Calculated properties

| Formula | Symmetry | Functional | Result | measured |
|---|---|---|---|---|
| potassium bromate | P2$_1$3, No. 198 | r2SCAN | density 2.92 g/cm3; cohesive energy E$_c$ 2.79 eV/atom | KBrO3 (R3m): density = 3.27 g/cm³ |
| Tl2AlF5 | P4/mmm | r2SCAN | computed VBM–CBM gap 4.25 eV | - |
| NbO(PO4) | P4/nmm | r2SCAN | V/N 12.2 A^3/atom | NbO(PO4) (P4/n): volume = 11.97 Å³/atom (298 K, diffraction) |
| Nb2Mo2O11 | Imm2 | r2SCAN+rVV10 | net magnetization 0.00 μB per atom | - |